PET-MAD-S 1.6 (machine-learned potential) run on VTaS5 (Pm, no. 6) (remark: without LO-TO splitting) finished: highest-frequency Γ mode without LO–TO splitting = 410 cm-1
SevenNet-0 (machine-learned potential) run on TaSbO5 (I4mm, no. 107) (remark: without LO-TO splitting) finished: highest-frequency Γ mode without LO–TO splitting = 996 cm-1
MACE-MPA-0 (machine-learned potential) run on Li4Fe4PAs3 (Amm2) (remark: without LO-TO splitting) finished: highest-frequency Γ mode without LO–TO splitting = 343 cm-1
r²SCAN run on GeSi3O8 (Immm), +1.5% biaxial strain in the (010) plane (remark: without LO-TO splitting) finished: highest-frequency Γ mode without LO–TO splitting = 908 cm-1
MACE-MPA-0 (machine-learned potential) run on zinc-blende GaP, +2.4% biaxial strain in the (001) plane, other dimensions held (remark: without LO-TO splitting) finished: highest-frequency Γ mode without LO–TO splitting = 313 cm-1; vs experimental value: unstrained GaP (F-43m): highest zone-centre phonon 364.2 cm⁻¹ (far-infrared ellipsometry)
PET-MAD-S 1.6 (machine-learned potential) run on Sn4GeS3Te2 (Cm) (remark: doubtful: it relaxed to a cell whose proportions differ from the given one's by over 8%; without LO-TO splitting) finished: highest-frequency Γ mode without LO–TO splitting = 241 cm-1
PET-MAD-S 1.6 (machine-learned potential) run on ZrSi4C5 (Imm2) (remark: without LO-TO splitting) finished: highest-frequency Γ mode without LO–TO splitting = 894 cm-1
PBE+D3 run on monoclinic InSe, +0.75% biaxial strain in the (010) plane (remark: doubtful: it relaxed to a cell whose proportions differ from the given one's by over 8%; without LO-TO splitting) finished: highest-frequency Γ mode without LO–TO splitting = 213 cm-1; vs experimental value: unstrained InSe (γ (3R), R3m): highest zone-centre phonon 225 cm⁻¹ (single crystal, A1 nonpolar mode, Raman scattering)
GGA-PBE run on LuScO3 (P3m1, no. 156) (remark: without LO-TO splitting) finished: highest-frequency Γ mode without LO–TO splitting = 536 cm-1
GGA-PBE run on ordered AlAs0.5Sb0.5 (P3m1, no. 156), +4.5% uniaxial strain along [1-100], other dimensions held (remark: without LO-TO splitting) finished: highest-frequency Γ mode without LO–TO splitting = 330 cm-1
PBEsol+U+D3(BJ) run on SnZnO2 (P4mm, no. 99), at 2 GPa (remark: without LO-TO splitting) finished: highest-frequency Γ mode without LO–TO splitting = 541 cm-1
MACE-MPA-0 (machine-learned potential) run on NiPd2Co (Pmm2, no. 25) (remark: without LO-TO splitting) finished: highest-frequency Γ mode without LO–TO splitting = 222 cm-1
SevenNet-0 (machine-learned potential) run on ZrZnK2S4 (F-43m, no. 216) (remark: without LO-TO splitting) finished: highest-frequency Γ mode without LO–TO splitting = 457 cm-1
MACE-MPA-0 (machine-learned potential) run on GeSb2S4 (I-4m2) (remark: without LO-TO splitting) finished: highest-frequency Γ mode without LO–TO splitting = 225 cm-1
SevenNet-0 (machine-learned potential) run on SnTiPb2O6 (P4/mmm, no. 123) (remark: without LO-TO splitting) finished: highest-frequency Γ mode without LO–TO splitting = 715 cm-1
GGA-PBEsol run on Cu2CoTi (P4mm, no. 99) (remark: without LO-TO splitting) finished: highest-frequency Γ mode without LO–TO splitting = 294 cm-1
GGA-PBEsol run on Ga3InAl2As6 (P31m, no. 157), +1.6% biaxial strain in the (0001) plane, other dimensions held (remark: without LO-TO splitting) finished: highest-frequency Γ mode without LO–TO splitting = 344 cm-1
r²SCAN run on D022 Al3V (remark: without LO-TO splitting) finished: highest-frequency Γ mode without LO–TO splitting = 401 cm-1
SevenNet-0 (machine-learned potential) run on ordered InAs0.5Sb0.5 (P3m1, no. 156) (remark: without LO-TO splitting) finished: highest-frequency Γ mode without LO–TO splitting = 181 cm-1
MACE-MPA-0 (machine-learned potential) run on ScAl3O6 (Pm) (remark: without LO-TO splitting) finished: highest-frequency Γ mode without LO–TO splitting = 849 cm-1
GGA-PBEsol run on wurtzite ZnSe (P63mc, no. 186), +3% biaxial strain in the (0001) plane (remark: without LO-TO splitting) finished: highest-frequency Γ mode without LO–TO splitting = 210 cm-1; vs experimental value: unstrained ZnSe (zinc blende, F-43m): highest zone-centre phonon 205 cm⁻¹ (powder, 300 K, Raman scattering)
DFT-LDA run on cubic BaZrO3 (Pm-3m), at 3 GPa (remark: without LO-TO splitting) finished: highest-frequency Γ mode without LO–TO splitting = 547 cm-1; vs experimental value: BaZrO3 (cubic perovskite, Pm-3m) at ambient pressure: highest zone-centre phonon 516 cm⁻¹ (single crystal, infrared reflectivity with Kramers-Kronig analysis)
SevenNet-0 (machine-learned potential) run on ScYN2 (P4/mmm, no. 123), +2% uniaxial strain along [110] (remark: without LO-TO splitting) finished: highest-frequency Γ mode without LO–TO splitting = 504 cm-1
GGA-PBEsol run on trigonal Te (remark: without LO-TO splitting) finished: highest-frequency Γ mode without LO–TO splitting = 125 cm-1; vs experimental value: highest zone-centre phonon 141.1 cm⁻¹ (hexagonal (trigonal) tellurium, Raman)